Simulation summary

TiVGe₄ (F222); SevenNet-0 (machine-learned potential) (remark: without LO-TO splitting); highest phonon wavenumber at q = 0 (without LO–TO splitting) 251 cm-1
In₂CTe (R3m); PBE (remark: without LO-TO splitting); highest phonon wavenumber at q = 0 (without LO–TO splitting) 476 cm-1
ordered Hf₀.₅Ti₀.₅N (P6̄m2); PBEsol (remark: without LO-TO splitting); highest phonon wavenumber at q = 0 (without LO–TO splitting) 691 cm-1
CoCu (P3̄m1); MACE-MPA-0 (machine-learned potential) (remark: without LO-TO splitting); highest phonon wavenumber at q = 0 (without LO–TO splitting) 247 cm-1
Hf₅TiC₆ (C2/m); PET-MAD-S 1.6 (machine-learned potential) (remark: without LO-TO splitting); highest phonon wavenumber at q = 0 (without LO–TO splitting) 695 cm-1
Bi₂Sb₂SeTe₅ (Cm); PBEsol (remark: without LO-TO splitting); highest phonon wavenumber at q = 0 (without LO–TO splitting) 161 cm-1
Sb₂SeTe₂ (Pm); PET-OMat-S (machine-learned potential) (remark: without LO-TO splitting); highest phonon wavenumber at q = 0 (without LO–TO splitting) 180 cm-1; vs measured: Sb2SeTe2 (rhombohedral tetradymite-type, R-3m): highest zone-centre phonon 168 cm⁻¹ (300 K, polarised micro-Raman)
Fe₃Ni₂ (Immm); MEAM (force field) (remark: doubtful: it relaxed to a cell whose proportions differ from the given one's by over 8%; without LO-TO splitting); highest phonon wavenumber at q = 0 (without LO–TO splitting) 300 cm-1
Zr₄AlPb (P6̄m2); EAM (force field) (remark: without LO-TO splitting); highest phonon wavenumber at q = 0 (without LO–TO splitting) 190 cm-1
Cu4OSe (P-43m); MACE-MPA-0 (machine-learned potential) (remark: without LO-TO splitting); highest phonon wavenumber at q = 0 (without LO–TO splitting) 508 cm-1
ZrWTe₈ (P422); PET-OMat-S (machine-learned potential) (remark: without LO-TO splitting); highest phonon wavenumber at q = 0 (without LO–TO splitting) 200 cm-1
CaGa₂Sb₂ (R3̄m); PET-MAD-S 1.6 (machine-learned potential) (remark: without LO-TO splitting); highest phonon wavenumber at q = 0 (without LO–TO splitting) 255 cm-1
CdMnSe₂ (R3m); PBE (remark: without LO-TO splitting); highest phonon wavenumber at q = 0 (without LO–TO splitting) 205 cm-1
SrMgScCd (P4mm); SevenNet-l3i5 (machine-learned potential) (remark: without LO-TO splitting); highest phonon wavenumber at q = 0 (without LO–TO splitting) 177 cm-1
In₂GaAlSb₄ (R3m); PBE (remark: without LO-TO splitting); highest phonon wavenumber at q = 0 (without LO–TO splitting) 301 cm-1
ordered MnSi₀.₅Ge₀.₅ (P2₁); SevenNet-l3i5 (machine-learned potential) (remark: without LO-TO splitting); highest phonon wavenumber at q = 0 (without LO–TO splitting) 397 cm-1
BiSb₃Se₄Te₂ (Pm); PET-MAD-S 1.6+D3(BJ) (machine-learned potential) (remark: without LO-TO splitting); highest phonon wavenumber at q = 0 (without LO–TO splitting) 202 cm-1
CsRbTiF₆ (P3m1); PET-MAD-S 1.6+D3(BJ) (machine-learned potential) (remark: without LO-TO splitting); highest phonon wavenumber at q = 0 (without LO–TO splitting) 578 cm-1
Cd2Sn3O8 (C2/m); MACE-MPA-0 (machine-learned potential) (remark: without LO-TO splitting); highest phonon wavenumber at q = 0 (without LO–TO splitting) 609 cm-1
TaNbP4 (Cm); PET-OMat-S (machine-learned potential) (remark: without LO-TO splitting); highest phonon wavenumber at q = 0 (without LO–TO splitting) 388 cm-1
ordered BiBr₁.₅I₁.₅ (Cm); MACE-MPA-0+D3(BJ) (machine-learned potential) (remark: without LO-TO splitting); highest phonon wavenumber at q = 0 (without LO–TO splitting) 160 cm-1
ordered Ta₀.₅Nb₀.₅C (P6̄m2); PBE (remark: without LO-TO splitting); highest phonon wavenumber at q = 0 (without LO–TO splitting) 727 cm-1
CaBeZnGe2 (P4/nmm); PET-MAD-S 1.6 (machine-learned potential) (remark: without LO-TO splitting); highest phonon wavenumber at q = 0 (without LO–TO splitting) 536 cm-1
In₃PAs₂ (C2); LDA (remark: without LO-TO splitting); highest phonon wavenumber at q = 0 (without LO–TO splitting) 324 cm-1
FeTeS (Pmn2₁); MACE-MPA-0 (machine-learned potential) (remark: doubtful: it relaxed to a cell whose proportions differ from the given one's by over 8%; without LO-TO splitting); highest phonon wavenumber at q = 0 (without LO–TO splitting) 278 cm-1
W₂CoPtP₂ (Pmn2₁); MACE-MPA-0 (machine-learned potential) (remark: without LO-TO splitting); highest phonon wavenumber at q = 0 (without LO–TO splitting) 406 cm-1
Fe₃CoPdNi (Cm); PET-OMat-S (machine-learned potential) (remark: without LO-TO splitting); highest phonon wavenumber at q = 0 (without LO–TO splitting) 263 cm-1
ordered In₀.₂Ga₀.₈As (Imm2); SevenNet-l3i5 (machine-learned potential) (remark: without LO-TO splitting); highest phonon wavenumber at q = 0 (without LO–TO splitting) 233 cm-1
Cd₅S₂Se₂Te (Imm2); Stillinger-Weber (force field) (remark: without LO-TO splitting); highest phonon wavenumber at q = 0 (without LO–TO splitting) 361 cm-1
Zn₃SSeTe (P3m1); PBEsol (remark: without LO-TO splitting); highest phonon wavenumber at q = 0 (without LO–TO splitting) 304 cm-1
RbBa₂PCl₂ (P6̄m2); PET-OMAD-S (machine-learned potential) (remark: without LO-TO splitting); highest phonon wavenumber at q = 0 (without LO–TO splitting) 276 cm-1
Ga₄PAsSb₂ (Cm); PET-OMat-S (machine-learned potential) (remark: without LO-TO splitting); highest phonon wavenumber at q = 0 (without LO–TO splitting) 324 cm-1